First-principles data

Compound & Space group & System & measured & Method & Remark & Volume [A^3/atom] \\
\hline
tetragonal Sn2NbTe2 & No. 139 & - & - & optB88-vdW & - & 27.4 \\
HfAg2Au & I4/mmm & - & - & r²SCAN & - & 17.9 \\
tetragonal Cu2GaBO4 & No. 82 & - & - & r²SCAN & - & 9.7 \\
hexagonal Hf6PtAl2 & No. 189 & under 4 GPa pressure & - & OFR2 & - & 19.2 \\
tetragonal MgCuZn2Se4 & No. 121 & - & - & HSE & - & 23.3 \\
cubic ordered Ba0.25Sr0.75O & No. 221 & -2% (001) biaxial strain & - & r²SCAN & - & 17.8 \\
tetragonal Ga2Al2B3Sb7 & No. 119 & - & - & PET-OMAD-S (machine-learned potential) & - & 23.7 \\
orthorhombic TaAl2W6Ti3 & No. 44 & - & - & EAM (force field) & doubtful: it relaxed to a cell whose proportions differ from the given one's by over 8% & 16.8 \\
MgCdS2 & R-3m & - & - & r2SCAN+D3(BJ) & - & 23.6 \\
K3ClBr2 & P-3m1 & at 2 GPa & - & r2SCAN+D4 & - & 31.0 \\
rhombohedral In6AlP4As3 & No. 160 & - & - & r2SCAN+rVV10 & - & 25.8 \\
monoclinic ordered Hf0.5Zr0.5S1.5Se0.5 & No. 6 & - & - & HSE06+D3 & - & 23.7 \\
stannite Ag2CoSnS4 & - & +1.6% (100) biaxial strain & - & HISS & - & 23.1 \\
tetragonal ordered Mg0.2Cd0.8O & No. 82 & - & - & r2SCAN+rVV10 & - & 15.1 \\
tetragonal ordered Cs0.5Rb0.5LiSe & No. 99 & - & - & r²SCAN & - & 28.0 \\
TaPO5 & P4/nmm & - & TaPO5 (P21/c): volume 14.08 Å³/atom (diffraction) & MACE-MPA-0 (machine-learned potential) & - & 12.2 \\
Cu3Au-type NbIr3 & - & +1.5% (001) biaxial strain & unstrained NbIr3 (Pm-3m): volume 14.75 Å³/atom (diffraction) & AM05 & - & 14.9 \\
ScIn2AlN4 & R-3m & - & - & LDA & - & 11.0 \\
Cd2Hg2ZnS5 & R3m & -1.5% biaxial strain in the (0001) plane & - & PET-OMAD-S (machine-learned potential) & - & 23.4 \\
rhombohedral K3Ag3As2 & No. 166 & - & volume 27.64 Å³/atom (diffraction) & r2SCAN+D3(BJ) & - & 26.7 \\
orthorhombic ordered In0.5Ga0.5P & No. 65 & - & - & GGA-PBEsol & - & 23.9 \\
rhombohedral ReB2 & No. 166 & -1.6% (10-10) biaxial strain & unstrained ReB2 (P63/mmc): volume 9.08 Å³/atom (diffraction) & BEEF-vdW & - & 8.8 \\
rhombohedral NaRhCl6 & No. 148 & - & - & rMS-RPBEl & - & 27.8 \\
trigonal ordered HfPtSe3.5Te0.5 & No. 156 & under 2 GPa pressure & - & r2SCAN+rVV10 & - & 22.8 \\
L12 Pt3Sn & No. 221 & - & volume 16.00 Å³/atom (diffraction) & HSE & - & 16.2 \\
rhombohedral Cd3Zn4Se7 & No. 146 & - & - & GAM & - & 27.5 \\
InGa4PSb4 & R3m & - & - & WC & - & 28.6 \\
LuTaO4 & C2/m & - & LuTaO4 (P2/c): volume 11.92 Å³/atom (diffraction) & r2SCAN+D3(BJ)-ATM & - & 14.7 \\
tetragonal Au2Bi2O2SSe & No. 99 & - & - & SevenNet-0+D3(BJ) (machine-learned potential) & - & 18.1 \\
trigonal In3Sn2 & No. 164 & - & - & HSE03 & - & 29.2 \\
monoclinic Mo2TiTe6 & No. 12 & - & - & rev-vdW-DF2 & - & 26.9 \\
tetragonal Nb2PtNi & No. 123 & - & - & r2SCAN-L & - & 15.4 \\